First-principles data

antifluorite Na2Se, at p = 0.5 GPa by PBEsol => volume 25.3 Å³ per atom [lab value: Na2Se (Fm-3m) at ambient pressure: volume = 26.31 Å³/atom (diffraction)]
ZnLa [Pm-3m] by LDA => volume 24.3 Å³ per atom [lab value: volume = 26.37 Å³/atom (diffraction)]
Ca1 P2 Pd2 [I4/mmm] by PBE => volume 17.1 Å³ per atom
cubic ZrAl3 by r2SCAN => volume 17.0 Å³ per atom [lab value: ZrAl3 (I4/mmm): volume = 17.26 Å³/atom (diffraction)]
shandite-type Ni3Sn2S2 [R-3m], uniaxial strain ∥ [0001]: +1.2% by r2SCAN => volume 16.3 Å³ per atom [lab value: unstrained Ni3Sn2S2 (R-3m): volume = 16.19 Å³/atom (diffraction)]
Ta [Im-3m] by PBE => volume 18.3 Å³ per atom [lab value: volume = 18.01 Å³/atom (diffraction)]
full-Heusler LiPd2Ge by AM05 => volume 13.5 Å³ per atom
Li8SeS3 [Pm-3m] by PBE => volume 16.2 Å³ per atom